Computed values

compound & space group & case & theory & calculated minimum direct band gap [eV] & experiment \\
\hline
Ba$_{2}$MgBi$_{2}$ (110) surface & Cmc2$_{1}$, orthorhombic & 19.2 Å film & HSE06 & 0.942 & - \\
Cs$_{2}$AgNbS$_{4}$ & Fddd, orthorhombic & - & HSE06 & 3.321 & - \\
K$_{3}$NbO$_{2}$S$_{2}$ (110) surface & Fmm2, orthorhombic & 10.3 Å film & HSE06 & 3.679 & - \\
Cd$_{3}$HgO$_{4}$ (010) surface & Pmn2$_{1}$, orthorhombic & 12.7 Å film & HSE06 & 1.038 & - \\
Cd$_{2}$ZnSe$_{3}$ & P31m, trigonal & - & HISS & 2.098 & Cd2ZnSe3 (alloy, P63mc): band gap = 1.99 eV (295 K, photoluminescence) \\
In$_{2}$S$_{3}$ & Cm, monoclinic & - & rVV10 & 0.997 & In2S3 (β, tetragonal, spinel type, I41/amd): smallest direct gap = 2.03 eV \\
Cd$_{3}$Zn$_{2}$SeTe$_{4}$ & Imm2, orthorhombic & - & HSE06 & 1.535 & - \\
CsBH$_{4}$ (001) surface & F-43m, cubic & 10.8 Å film & HISS & 7.229 & - \\